Calculated properties

La2Ni2O7 [Fd-3m] by PET-OMAD-S (machine-learned potential) => GH 44.30 GPa, VRH Young's modulus 120.1 GPa, elastic stiffness c11 201.2 GPa, elastic stiffness c12 107.3 GPa, elastic stiffness c44 42.62 GPa, isotropic Poisson ratio (VRH) 0.356
L12-ordered CoPt3, spins up-up-down-down by AM05 => N(E) within ~0.4 eV of EF 1.529 states/eV per atom, highest spin moment of any atom 1.923 Bohr magnetons, ΔE with respect to the parallel-spin start 63.16 meV per Co atom; vs experimental value: CoPt3 (Pm-3m): ordered moment 1.64 μB (for Co, polarized neutron diffraction)
TaSi6CGe6 [Cm] by TASK => N(E) within ~0.4 eV of EF 0.251 states/eV per atom
cubic CsPbBr3 [Pm-3m] by DFT-r2SCAN => cell length a 5.944 Å, mass density 4.586 g/cm³, mean nearest-neighbour (NN) spacing 3.218 Å, shortest Cs nearest-neighbour distance 4.203 Å, longest Cs–neighbour distance in the first coordination sphere 4.203 Å; vs experimental value: a = 5.874 Å (cubic perovskite); CsPbBr3 (orthorhombic, Pnma): density 4.86 g/cm³